Experiment gives AlLiSi (F-43m) at ambient pressure a volume of 17.38 Å³/atom (diffraction). SevenNet-l3i5 (machine-learned potential) gives half-Heusler AlLiSi (external pressure of 7.5 GPa) a cell volume per atom of 15.8 Å³/atom.
DFT-PBE predicts that InAg2Au [P3m1] has a DOS within ~0.2 eV of EF of 0.234 states/eV per atom and a mean Fermi velocity ⟨vF⟩ of 10.86 10⁵ m/s.